Computed values

DFT-LDA run on ordered Cd0.4Zn0.6Te [I-4m2, No. 119] finished: shear modulus (Hill average) = 18.32 GPa, Young's modulus (Hill average) = 49.18 GPa, elastic constant C11 = 81.83 GPa, elastic constant C12 = 29.63 GPa
DFT-LDA run on Ag3Zn3Sn2 [Pm, No. 6], biaxially strained by -0.5% in the ordered crystal's own (010) plane finished: density of states within about 0.4 eV of the Fermi level = 0.305 states/eV per atom
PW91 run on GeSnSiN4 [Cm] (remark: doubtful: it includes the strain energy of another functional's geometry) finished: energy of formation = -0.23 eV per atom
SevenNet-0 (machine-learned potential) run on RhCo2 [P-3m1], (10-10) surface, 9.0 Å film finished: surface energy = 2.14 J/m²
GGA-PBE run on InGa3N4 [P-43m], Zn substituting for In, 1 in 4 finished: lattice constant a = 4.647 Å, mean distance from the doped site to its 4 nearest neighbours = 2.035 Å, change in volume per atom = -1.798 %
PBE0@PBE run on layered hexagonal AlN [P63/mmc, No. 194], (10-10) face, film thickness 8.6 Å finished: calculated band gap = 3.77 eV [experiment: bulk AlN (P63mc): band gap = 6.23 eV (300 K)]
rSCAN run on NbAs2 [C2/m, No. 12], (100) face, film thickness 4.1 Å (remark: doubtful: it includes the strain energy of another functional's geometry) finished: surface energy = 1.08 J/m²
PBE+D3(BJ) run on WMoS3Se [Pm], Br substituting for Se (next to 2 Mo and 1 W), 1 in 4 finished: calculated widest gap near the Fermi level = 0.609 eV, calculated gap between filled and empty levels = 0.000 eV
r²SCAN run on Al2AsSb [P3m1], (11-20) surface, 12.5 Å film finished: ionization potential = 5.13 eV
DFT-LDA run on epsilon-Ag3Sn [Pmmn, No. 59] finished: volume = 17.7 Å³ per atom [experiment: volume = 18.49 Å³/atom (diffraction)]
PBE+rVV10L run on Sb2Se3 [Pnma, No. 62], 2D sheet, number of layers: 1 finished: electron affinity = 4.40 eV [experiment: Sb2Se3 (Pnma): electron affinity = 4.15 eV]
r²SCAN run on Al [Fm-3m], (111) surface, 9.3 Å film finished: density of states within about 0.2 eV of the Fermi level = 0.457 states/eV per atom
vdW-DF2 run on ScAl2In3N6 [C2/m, No. 12] finished: calculated band gap = 1.98 eV
GGA-PBEsol run on TiNbCN [R3m, No. 160], (11-20) face, film thickness 9.2 Å finished: work function = 3.62 eV
WC run on ordered Hf0.5Ti0.5O2 [I41/a, No. 88] (remark: doubtful: it includes the strain energy of another functional's geometry) finished: energy of formation = -3.32 eV per atom [experiment: HfTiO4 (orthorhombic alpha-PbO2 type, disordered, Pbcn): formation enthalpy = -2034 kJ/mol (powder, 298 K, oxide-melt solution calorimetry with tabulated oxide enthalpies)]
GGA-PBE run on HfNbTa6Si8 [Amm2] finished: density = 10.06 g/cm³, mean distance to the nearest neighbour = 2.672 Å, lattice constant a = 8.087 Å, lattice constant b = 6.508 Å, lattice constant c = 9.917 Å, mean distance from Nb to its 12 nearest neighbours = 2.877 Å